Computed values

Calculations on Zn substituting for Ca in Ca3AlO (Pm-3m) (1 in 24) with HSE03+SOC yield a D(E) averaged from about 0.4 eV below to about 0.4 eV above EF of 0.425 states/eV per atom. Calculations on Mn replacing Co (Mn_Co) in HfCo2Al5 (I4/mmm) (site fraction 1/8) with DFT-PBEsol yield an energy of substitution of 1.06 eV. Calculations on O substituting for N in Ca2Fe2Ge2N (C2/m) (1 in 4) with DFT-PBEsol yield an energy of substitution of -1.46 eV. Calculations on Sc4AsTe3(100) (I4/mmm) (film thickness 14.2 Å) with vdW-DF3-opt2 yield a work function φ of 3.56 eV. With DFT-PBEsol, we obtain for the (110) surface of Heusler ScCu2Ga (Fm-3m) (10.8 Å film) a work function φ of 3.95 eV. With DFT-r2SCAN, we obtain for CaHgI2(11-20) (R-3m) (film thickness 11.0 Å) an electron affinity (EA) of 2.27 eV. Calculations on ZrNiBi (Cmcm) with r2SCAN+D3(BJ) yield a unit cell dimension a of 3.277 Å, a lattice constant b of 19.91 Å, a length of lattice vector c of 4.008 Å, a density ρ of 9.116 g/cm3, an average nearest-neighbor distance ⟨dNN⟩ of 2.611 Å and an avg. interlayer spacing of 9.954 Å. Calculations on MgV2P2O10 (C2/m) with BEEF-vdW yield a maximum site-projected spin moment of 0.991 μB. Calculations on the (11-20) surface of CaZnOS (P63mc) (9.3 Å film) with SevenNet-l3i5 (machine-learned potential) yield a surface energy of 0.70 J/m². Calculations on alpha-AgGaO2 (R-3m) with SG4 yield a theoretical max. energy gap near EF of 0.630 eV and a theoretical energy separation between the highest filled and lowest empty states of 0.630 eV. When it is measured, the optical gap is 2.38 eV (optical onset). With DFT-PBEsol, we obtain for W replacing Cr (W_Cr) (12-fold site) in Cr23C6 (Fm-3m) (site fraction 1/23) a D(E) averaged from about 0.4 eV below to about 0.4 eV above EF of 0.842 states/eV per atom. Calculations on the (10-10) surface of HfPo (P63/mmc) (12.8 Å film) with DFT-PBEsol yield a surface energy of 0.39 J/m². Calculations on HgZn3S3Te(11-20) (P3m1) (film thickness 6.0 Å) with PET-OMat-S (machine-learned potential) yield a surface energy of 0.19 J/m². Calculations on a neutral Pd-on-La antisite defect (Pd_La) (12-fold site) in La2Pd5Si2 (P4/mmm) (calculated in a cell of 36 atoms) with r2SCAN+SOC yield a D(E) averaged from about 0.4 eV below to about 0.4 eV above EF of 0.501 states/eV per atom. Calculations on a sheet of NaCN4H3O (Pmma) (2 layers) with r2SCAN+D3(BJ) (remark: doubtful) yield a harmonic mean of the directional hole effective masses of 1.961 m_0. With WC, we obtain for RhPt2B (Pmmn) a D(E) averaged from about 0.2 eV below to about 0.2 eV above EF of 0.687 states/eV per atom.